Computed values

PBE0 run on SmAlO3 [Pnma] finished: C33 = 403 GPa, C44 = 150 GPa, C66 = 156 GPa
HSE06+D3 run on ZnSc2S4 [Fd-3m] finished: V/N = 20 A^3/atom
PBE0 run on K2AgVS4 [Fddd] finished: lattice parameter along the a axis = 5.838 Å, b lattice parameter = 13.162 Å, lattice constant c = 22.513 Å; vs lab value: a = 5.807, b = 12.939, c = 22.296 Å (diffraction, on the paper's own axes)
revTPSS run on OsGe2 [C2/m] finished: lattice parameter along the a axis = 9.009 Å, b lattice parameter = 3.069 Å, lattice constant c = 7.659 Å, angle β between lattice vectors a and c = 119.13 °